Calculations on RuPdSi2 [P4/mmm] with PET-OMat-S (machine-learned potential) yield an elastic constant C44 of 24.80 GPa, a polycrystalline Poisson's ratio ν (Hill average) of 0.401, a longitudinal wave speed cL in a polycrystal of 5.417 km/s, a S-wave velocity of the polycrystalline material of 2.198 km/s and a θD from the mean sound velocity of 311.3 K.
With PET-MAD-S 1.6 (machine-learned potential), we obtain for WMoBSi [P3m1] an elastic constant C44 of 206.5 GPa, a polycrystalline Poisson's ratio ν (Hill average) of 0.255, a longitudinal wave speed cL in a polycrystal of 6.431 km/s, a S-wave velocity of the polycrystalline material of 3.686 km/s and a θD from the mean sound velocity of 518.4 K.
Calculations on scheelite calcium tungstate with PET-OMAD-S (machine-learned potential) yield an elastic constant C44 of 27.99 GPa, a polycrystalline Poisson's ratio ν (Hill average) of 0.345, a longitudinal wave speed cL in a polycrystal of 4.389 km/s, a S-wave velocity of the polycrystalline material of 2.136 km/s and a θD from the mean sound velocity of 305.4 K. When CaWO4 (I41/a) is measured, the C44 is 33.5 GPa (tetragonal, single crystal, 298 K), the Poisson's ratio is 0.293 (tetragonal, 295 K, Hill average of measured adiabatic single-crystal elastic constants), the longitudinal speed of sound is 4.697 km/s (tetragonal, 293 K, Hill average of single-crystal elastic constants), the transverse speed of sound is 2.472 km/s (tetragonal, 293 K, Hill average of single-crystal elastic constants) and the Debye temperature is 246.5 K (from elastic constants extrapolated to 0 K, counting 2 ions (Ca, WO4) per formula unit).
Calculations on YPd2Si2 [I4/mmm] with PET-OMAD-S (machine-learned potential) yield an elastic constant C44 of 71.62 GPa, a polycrystalline Poisson's ratio ν (Hill average) of 0.326, a longitudinal wave speed cL in a polycrystal of 5.340 km/s, a S-wave velocity of the polycrystalline material of 2.711 km/s and a θD from the mean sound velocity of 354.4 K.
With MACE-MPA-0 (machine-learned potential), we obtain for NbTiN2 [P-6m2] an elastic constant C44 of 152.3 GPa, a polycrystalline Poisson's ratio ν (Hill average) of 0.247, a longitudinal wave speed cL in a polycrystal of 8.717 km/s, a S-wave velocity of the polycrystalline material of 5.055 km/s and a θD from the mean sound velocity of 771.1 K.
Calculations on Sc2InN3 [I4/mmm] with PET-OMAD-S (machine-learned potential) yield an elastic constant C44 of 121.9 GPa, a polycrystalline Poisson's ratio ν (Hill average) of 0.236, a longitudinal wave speed cL in a polycrystal of 7.766 km/s, a S-wave velocity of the polycrystalline material of 4.566 km/s and a θD from the mean sound velocity of 664.9 K.
With DFT (LDA), we obtain for B2 ScMg [Pm-3m] an elastic constant C44 of 56.77 GPa, a direction-averaged Drude plasma frequency of 4.244 eV, a direction-averaged ρλ of 9.728 10⁻¹⁶ Ω m² and a polycrystalline Poisson's ratio ν (Hill average) of 0.273.
With PET-OMAD-S (machine-learned potential), we obtain for scheelite strontium tungstate [I41/a] an elastic constant C44 of 30.10 GPa, a highest Γ-point phonon frequency of the simulation cell of 905.8 cm^-1, a polycrystalline Poisson's ratio ν (Hill average) of 0.310, a longitudinal wave speed cL in a polycrystal of 4.138 km/s, a S-wave velocity of the polycrystalline material of 2.171 km/s and a θD from the mean sound velocity of 297.1 K.
With DFT-PBEsol, we obtain for CaGaSnH [P3m1] an elastic constant C44 of 30.09 GPa, a highest Γ-point phonon frequency of the simulation cell of 1256 cm^-1, a polycrystalline Poisson's ratio ν (Hill average) of 0.214, a longitudinal wave speed cL in a polycrystal of 4.335 km/s, a S-wave velocity of the polycrystalline material of 2.615 km/s and a θD from the mean sound velocity of 319.3 K.
With PET-OMat-S (machine-learned potential), we obtain for GaInBP3 [P3m1] an elastic constant C44 of 41.83 GPa, a polycrystalline Poisson's ratio ν (Hill average) of 0.266, a hardness (Vickers, empirical estimate) of 6.730 GPa, a longitudinal wave speed cL in a polycrystal of 5.822 km/s, a S-wave velocity of the polycrystalline material of 3.289 km/s and a θD from the mean sound velocity of 405.6 K.
With DFT-PBEsol, we obtain for rutile GeO2 [P42/mnm] an elastic constant C44 of 142.0 GPa, a highest Γ-point phonon frequency of the simulation cell of 817.1 cm^-1, a polycrystalline Poisson's ratio ν (Hill average) of 0.258, a longitudinal wave speed cL in a polycrystal of 8.136 km/s, a S-wave velocity of the polycrystalline material of 4.649 km/s and a θD from the mean sound velocity of 728.1 K. Experimentally, it has a C44 of 161.5 GPa (single crystal, ultrasonics), a Poisson's ratio of 0.256 (rutile, 293 K, Hill average of single-crystal elastic constants, ultrasonic pulse), a longitudinal speed of sound of 8.56 km/s (rutile, 293 K, Hill average of single-crystal elastic constants, ultrasonic pulse), a transverse speed of sound of 4.9 km/s (rutile, 298 K) and a Debye temperature of 870 K (tetragonal).
Calculations on bcc rubidium with WC yield an elastic constant C44 of 4.19 GPa, a direction-averaged Drude plasma frequency of 4.334 eV and a direction-averaged ρλ of 21.91 10⁻¹⁶ Ω m². In the lab, it shows a C44 of 1.71 GPa (cubic, single crystal, 170 K) and a plasma energy of 3.65 eV (from optical plasma edge, core polarisation neglected).
With PET-MAD-S 1.6 (machine-learned potential), we obtain for Pd2AuInSn [P3m1] an elastic constant C44 of 23.21 GPa, a polycrystalline Poisson's ratio ν (Hill average) of 0.377, a longitudinal wave speed cL in a polycrystal of 3.638 km/s, a S-wave velocity of the polycrystalline material of 1.617 km/s and a θD from the mean sound velocity of 202.0 K.
Calculations on Mo2CSi [P-6m2] with PET-OMAD-S (machine-learned potential) yield an elastic constant C44 of 211.5 GPa, a polycrystalline Poisson's ratio ν (Hill average) of 0.263, a longitudinal wave speed cL in a polycrystal of 7.519 km/s, a S-wave velocity of the polycrystalline material of 4.265 km/s and a θD from the mean sound velocity of 612.8 K.
Calculations on 3C-gallium phosphide with DFT-PBEsol yield an elastic constant C44 of 66.67 GPa, a polycrystalline Poisson's ratio ν (Hill average) of 0.242, a hardness (Vickers, empirical estimate) of 7.958 GPa, a longitudinal wave speed cL in a polycrystal of 6.104 km/s, a S-wave velocity of the polycrystalline material of 3.561 km/s and a θD from the mean sound velocity of 432.4 K. As measured, GaP (F-43m) has a C44 of 70.5 GPa (single crystal, 298 K), a Poisson's ratio of 0.31 (single crystal), a Knoop hardness of 8.24 GPa, a longitudinal speed of sound of 6.32 km/s (298 K), a transverse speed of sound of 3.75 km/s and a Debye temperature of 446 K (sphalerite).
Calculations on GaAl2BN4 [I-42m] with PET-MAD-S 1.6 (machine-learned potential) yield an elastic constant C44 of 206.3 GPa, a polycrystalline Poisson's ratio ν (Hill average) of 0.225, a hardness (Vickers, empirical estimate) of 22.76 GPa, a longitudinal wave speed cL in a polycrystal of 10.01 km/s, a S-wave velocity of the polycrystalline material of 5.962 km/s and a θD from the mean sound velocity of 933.5 K.
Calculations on CdHgSeTe [P3m1] with Stillinger-Weber (force field) yield an elastic constant C44 of 17.76 GPa, a polycrystalline Poisson's ratio ν (Hill average) of 0.317, a longitudinal wave speed cL in a polycrystal of 3.226 km/s, a S-wave velocity of the polycrystalline material of 1.671 km/s and a θD from the mean sound velocity of 177.5 K.
Calculations on Al4SbAs3 [I-42m] with GFN1-xTB (tight binding) yield an elastic constant C44 of 32.69 GPa, a polycrystalline Poisson's ratio ν (Hill average) of 0.340, a hardness (Vickers, empirical estimate) of 3.713 GPa, a longitudinal wave speed cL in a polycrystal of 4.924 km/s, a S-wave velocity of the polycrystalline material of 2.425 km/s and a θD from the mean sound velocity of 286.9 K.
With PET-OMAD-S (machine-learned potential), we obtain for In4P3As [I-42m] an elastic constant C44 of 40.80 GPa, a polycrystalline Poisson's ratio ν (Hill average) of 0.291, a hardness (Vickers, empirical estimate) of 4.550 GPa, a longitudinal wave speed cL in a polycrystal of 4.523 km/s, a S-wave velocity of the polycrystalline material of 2.457 km/s and a θD from the mean sound velocity of 275.2 K.
Calculations on ScAlN2 [R3m] with PET-OMAD-S (machine-learned potential) yield an elastic constant C44 of 41.86 GPa, a polycrystalline Poisson's ratio ν (Hill average) of 0.327, a longitudinal wave speed cL in a polycrystal of 8.585 km/s, a S-wave velocity of the polycrystalline material of 4.351 km/s and a θD from the mean sound velocity of 628.5 K.
With DFT-PBEsol, we obtain for ScAu2Al [Fm-3m] an elastic constant C44 of 37.20 GPa, a polycrystalline Poisson's ratio ν (Hill average) of 0.408, a longitudinal wave speed cL in a polycrystal of 3.843 km/s, a S-wave velocity of the polycrystalline material of 1.512 km/s and a θD from the mean sound velocity of 197.6 K.
Calculations on L12 NbIr3 with DFT-r2SCAN yield an elastic constant C44 of 264.2 GPa, a direction-averaged Drude plasma frequency of 5.522 eV, a direction-averaged ρλ of 12.79 10⁻¹⁶ Ω m², a polycrystalline Poisson's ratio ν (Hill average) of 0.234, a longitudinal wave speed cL in a polycrystal of 5.801 km/s and a S-wave velocity of the polycrystalline material of 3.421 km/s.
With PET-OMat-S (machine-learned potential), we obtain for TaNbMo [P3m1] an elastic constant C44 of 62.70 GPa, a polycrystalline Poisson's ratio ν (Hill average) of 0.383, a longitudinal wave speed cL in a polycrystal of 4.788 km/s, a S-wave velocity of the polycrystalline material of 2.083 km/s and a θD from the mean sound velocity of 270.5 K.
With PET-MAD-S 1.6 (machine-learned potential), we obtain for NbAl2Ir [P4/mmm] an elastic constant C44 of 105.1 GPa, a polycrystalline Poisson's ratio ν (Hill average) of 0.362, a longitudinal wave speed cL in a polycrystal of 5.236 km/s, a S-wave velocity of the polycrystalline material of 2.436 km/s and a θD from the mean sound velocity of 330.6 K.